Within PBE, Ta₃C₂ in Fddd, #70 is found to have an atomic volume of 13.0 Å³ per atom.

LiTlZn2Te4 in I-42m was studied in r²SCAN+rVV10, where its density equals 5.79 g cm⁻³, its energy above the convex hull of competing phases equals 38 meV per atom and its atomization energy per atom equals 2.69 eV per atom.

Experimentally, KNiF3 (Pm-3m) has a density of 3.986 g/cm³ (cubic perovskite, 298 K, X-ray density). Within r2SCAN, perovskite potassium trifluoronickelate is found to have a density of 3.99 g cm⁻³, an energy above the convex hull of competing phases of -32 meV per atom and an atomization energy per atom of 4.27 eV per atom.

LiYS₂ in Cmmm, #65 was studied in HSE06, where its calculated Eg^dir equals 2.76 eV, its density equals 3.24 g cm⁻³ and its energy above the convex hull of competing phases equals 26 meV per atom.

Within r2SCAN, Mg₅Cd₄Bi₆ in C2/m, #12 is found to have a density of 6.77 g cm⁻³, an energy above the convex hull of competing phases of 63 meV per atom, an atomization energy per atom of 1.89 eV per atom and a D(EF) of 0.08 per eV per atom.

Within r2SCAN, Rb2LiGaF6 in R-3m is found to have a magnetic moment of 0.00 μ_B/atom.

As measured, Mg3BN3 (P63/mmc) has a volume of 12.46 Å³/atom (diffraction). magnesium boronitride in P4/mmm, #123 was studied in r²SCANh, where its atomic volume equals 10.6 Å³ per atom.

Within r²SCAN+rVV10, Ra₄Ba₄PbGe₃ in Pm, #6 is found to have a density of 6.28 g cm⁻³, an energy above the convex hull of competing phases of -6 meV per atom and an atomization energy per atom of 3.19 eV per atom.